We ran RS-DDH on BiSr$_2$I [R$\bar{3}$m] and found that its calculated energy band gap is 1.83 eV.
We ran HLE17 on AlInSc$_2$N$_4$ [P4mm] and found that its calculated energy band gap is 0.83 eV.
We ran rSCAN on Pt$_2$Ge$_3$ [P6$_3$/mmc] and found that its formation enthalpy is -0.34 eV atom⁻¹.
We ran HISS+SOC on Hf3Ti3CoSeS [P-6] (-1.6% biaxial strain in the (0001) plane) and found that its calculated energy band gap is 0.00 eV.
We ran GAM on Al$_6$C$_3$N$_2$ [R$\bar{3}$m] ([1$\bar{1}$00] axis strained uniaxially by -0.5%) and found that its calculated energy band gap is 0.00 eV.
When PtCu$_3$RuTa [Cm] (Cm ordering, 42% unlike pairs) is calculated with HSE06, the calculated energy band gap is 0.00 eV.
When Ag$_2$GeTe$_3$ [Cmc2$_1$] (-4.5% biaxial strain parallel to (100), zero out-of-plane strain) is calculated with r²SCAN, the E(ε) − E(0) is 41.42 meV/atom and the average in-plane stress (tensile positive) is -4.480 GPa.
When ZnSrF$_4$ [Cmcm] is calculated with PET-MAD-S 1.6 (machine-learned potential), the atomic volume is 14.0 Å3/atom. In experiments on ZnSrF4 (I41/a), the volume is 14.42 Å³/atom (diffraction).
We ran mBEEF on KPN2 [Fd-3m] and found that its atomic volume is 12.7 Å3/atom.
When Al$_2$PtRu$_2$IrMn$_2$ [P$\bar{4}$m2] (using the Mn$_2$IrCo$_2$PtAl$_2$ cell parameters) is calculated with r²SCAN, the elastic tensor component C$_{13}$ is 211.5 GPa, the elastic tensor component C$_{33}$ is 398.6 GPa, the elastic tensor component C$_{44}$ is 175.2 GPa, the largest atomic spin magnetic moment is 3.451 μ_B, the Poisson's ratio (Voigt–Reuss–Hill average) is 0.286 and the polycrystalline P-wave velocity is 6.159 km s⁻¹.
We ran RPA@r2SCAN on strontium cadmium tungsten oxide (SrCdW2O8) [I-4] and found that its formation enthalpy is -2.36 eV atom⁻¹.
We ran rev-vdW-DF2 on Al$_3$Se$_2$S [P3m1] (using the Ga$_3$Se$_2$S cell parameters) and found that its elastic tensor component C$_{33}$ is 45.23 GPa, its elastic tensor component C$_{44}$ is 12.64 GPa and its Poisson's ratio (Voigt–Reuss–Hill average) is 0.247.